optB86b-vdW predicts that AuBa3Ir in #11 has a cell volume per atom of 35 A^3/atom.
DFT-r2SCAN predicts that As3La4Se in #65 has a cell volume per atom of 29 A^3/atom.
r2SCAN+rVV10 gives Se3SnTl4 in #140 a cell volume per atom of 28 A^3/atom.
r2SCANh predicts that LaLiO8W2 in #2 has a cell volume per atom of 13 A^3/atom.
DFT-r2SCAN gives N5Sc4Zr in #87 a cell volume per atom of 11 A^3/atom.
DFT-r2SCAN gives CN2Zr6 in #162 a cell volume per atom of 17 A^3/atom.
DFT-r2SCAN predicts that CoCuSn2Zr2 in #122 has a cell volume per atom of 19 A^3/atom.
DFT-r2SCAN gives Mo2NbO6 in #136 a cell volume per atom of 12 A^3/atom.
DFT-r2SCAN gives O6SrV2 in #60 a cell volume per atom of 12 A^3/atom. In experiments on O6SrV2 (Pnma), the volume is 12.49 Å³/atom (diffraction).
DFT-r2SCAN predicts that N3Ti2Zr2 in #12 has a cell volume per atom of 12 A^3/atom.
DFT-HSE06 gives Li4O7P2 in #2 a cell volume per atom of 11 A^3/atom. Measurements on Li4O7P2 (P21/c) find a volume of 10.96 Å³/atom (diffraction).
vdW-DF-cx predicts that S2TeTl6 in #157 has a cell volume per atom of 30 A^3/atom.